Calculated properties

Sb6S3Se2Te4 in Cm was studied in PET-OMAD-S+D3(BJ) (machine-learned potential), where its formation energy equals -0.22 eV per atom.
Within SevenNet-0+D3(BJ) (machine-learned potential), elpasolite K2LiAlH6 is found to have a formation energy of -0.39 eV per atom.
Within vdW-DF-C09, Sr4Pd8Bi3Sb in #42 (remark: doubtful: it includes the strain energy of another functional's geometry) is found to have a formation energy of -0.64 eV per atom.
Within SCAN, chalcopyrite CdSiSb2 (remark: doubtful: it includes the strain energy of another functional's geometry) is found to have a formation energy of 0.07 eV per atom.
ZrRuRhGa in #216 was studied in PET-OMat-S (machine-learned potential), where its formation energy equals -0.75 eV per atom.
Measurements on In2S3 (I41/amd) find a formation enthalpy of -360 kJ/mol (298 K, thermochemical tables). In2S3 in I41/amd was studied in r2SCAN, where its formation energy equals -0.79 eV per atom.
Ga4AlN3P2 in #5 was studied in PET-OMat-S (machine-learned potential), where its formation energy equals -0.43 eV per atom.
BaScTe3 in C2/m was studied in PBEsol, where its formation energy equals -1.24 eV per atom.
VSiGe in P3112 was studied in optB86b-vdW (remark: doubtful: it includes the strain energy of another functional's geometry), where its formation energy equals -0.30 eV per atom.
KNa2AsO4 in #121 was studied in PBEsol, where its formation energy equals -1.75 eV per atom.
Within rVV10, a sheet of In2Te5(II) in C2/c (1 layer) is found to have a formation energy of -0.07 eV per atom.
In experiments on CuInS2 (I-42d), the formation enthalpy is -221.7 kJ/mol. Within r2SCAN, CuInS2 in Pnma is found to have a formation energy of -0.59 eV per atom.
CaNi4Sb2 in P42/mnm was studied in MACE-MPA-0 (machine-learned potential), where its formation energy equals -0.33 eV per atom.
Within PBEsol, Ba2SrNb2O8 in #166 is found to have a formation energy of -2.98 eV per atom.
SrHfPd2 in #123 was studied in BLYP (remark: doubtful: it includes the strain energy of another functional's geometry), where its formation energy equals -0.69 eV per atom.
Within LDA, Ca2IrRhSi2 in #11 (remark: doubtful: it includes the strain energy of another functional's geometry) is found to have a formation energy of -0.90 eV per atom.
Within r2SCAN, CdTaNbO6 in Cm is found to have a formation energy of -2.69 eV per atom.
Within HSE06, Ti2CoAl3 in #194 (remark: doubtful) is found to have a formation energy of -0.46 eV per atom.
Zr2Ti3C5 in #71 was studied in SOGGA (remark: doubtful: it includes the strain energy of another functional's geometry), where its formation energy equals -0.83 eV per atom.
LuSeO3F in #11 was studied in r2SCAN, where its formation energy equals -2.54 eV per atom.
Within r2SCAN+SOC, BaRhIrSn2 in #129 (remark: doubtful: it includes the strain energy of another functional's geometry) is found to have a formation energy of -0.57 eV per atom.
Within LDA, Co2Ga2Sn in #164 (remark: doubtful: it includes the strain energy of another functional's geometry) is found to have a formation energy of -0.24 eV per atom.
Mg3RhPt2 in #164 was studied in r2SCAN, where its formation energy equals -0.80 eV per atom.
ScGaIn2N4 in Pm was studied in optB88-vdW, where its formation energy equals -0.64 eV per atom.
Within WC, Ga5NPAs3 in #44 (remark: doubtful: it includes the strain energy of another functional's geometry) is found to have a formation energy of -0.25 eV per atom.
PbZrO3 in #148 was studied in r2SCAN, where its formation energy equals -2.72 eV per atom.
FeNi7 in P-6m2 was studied in SCAN+rVV10 (remark: doubtful: it includes the strain energy of another functional's geometry), where its formation energy equals 0.01 eV per atom.
Within r2SCAN, W2IrRh3Al2 in #107 is found to have a formation energy of -0.65 eV per atom.
MgSc3Ni2 in #123 was studied in HSE06 (remark: doubtful: it includes the strain energy of another functional's geometry), where its formation energy equals -0.37 eV per atom.
Within MS-B86bl, NiCu2Si in #119 (remark: doubtful: it includes the strain energy of another functional's geometry) is found to have a formation energy of -0.20 eV per atom.
Within PBEsol, Ni2CuAl4 in #160 is found to have a formation energy of -0.19 eV per atom.
HfCuSiAs in #129 was studied in rMS-RPBEl (remark: doubtful: it includes the strain energy of another functional's geometry), where its formation energy equals -0.55 eV per atom.